We ran DFT (r2SCAN) on orthorhombic CoB [Pnma, #62] (ε_biax = -0.8% in the (001) plane) and found that its calculated band gap is 0.00 eV. In experiments on unstrained CoB (Pnma), the band gap is 0 eV (a metal, no gap).

We ran DFT-LDA on monoclinic BaGeAs2O8 [C2/m, #12] (ε_biax = -2% in the (001) plane) and found that its calculated band gap is 3.21 eV.

When cubic BiAuCa2 [Fm-3m, #225] (ε_biax = -0.75% in the (001) plane) is calculated with WC, the calculated band gap is 0.00 eV.

We ran TM on monoclinic Pb3MgS4 [C2/m, #12] and found that its calculated band gap is 0.77 eV.

When rhombohedral ordered In0.5Al0.5P0.5As0.5 [R3m, #160] ((0001) biaxial strain, ε∥ = +1%, ε⊥ = 0) is calculated with hybrid DFT (HSE06), the calculated band gap is 1.94 eV.

When trigonal SeP2O6F2 [P-3, #147] is calculated with rVV10, the calculated band gap is 3.58 eV.

When tetragonal ordered ZnS0.5Se0.5 [I-42d, #122] (ε_biax = -1% in the (110) plane) is calculated with DD-RSH-CAM, the calculated band gap is 3.36 eV.

We ran hybrid DFT (HSE06) on trigonal SnZr2Se3Te3 [P3m1, #156] and found that its calculated band gap is 0.00 eV.

When MgGeZn2O4 [Pmm2] (on the lattice of MgSnZn2O4) is calculated with rVV10, the calculated band gap is 1.48 eV.

We ran DD-RSH-CAM on CdHfN2 [I-42d] (on the lattice of ZnHfN2) and found that its calculated band gap is 3.13 eV.

We ran DD-RSH-CAM on tetragonal GaYO2S [P4mm, #99] (with the lattice vectors of YAlO2S) and found that its calculated band gap is 4.57 eV.

When delafossite AgInO2 [R-3m] (+1.6% biaxial strain in the (11-20) plane, other dimensions held) is calculated with DFT (PBEsol) (remark: doubtful: the gap is so narrow that the bands may be crossed or inverted), the calculated band gap is 0.14 eV. Experimentally, unstrained AgInO2 (3-layer polytype, R-3m) has a band gap of 2.05 eV (powder, diffuse reflectance).

We ran B3LYP on MgZnSeS [P1] (+2.4% biaxial strain in the (001) plane) and found that its calculated band gap is 3.19 eV.

When tetragonal InLu2La [P4/mmm, #123] is calculated with hybrid DFT (HSE06), the calculated band gap is 0.00 eV.

When orthorhombic HfKF5 [Immm, #71] is calculated with hybrid DFT (HSE06), the calculated band gap is 8.97 eV.

When tetragonal Pd2LaMg [P4/mmm, #123] is calculated with DFT (PBEsol), the calculated band gap is 0.00 eV.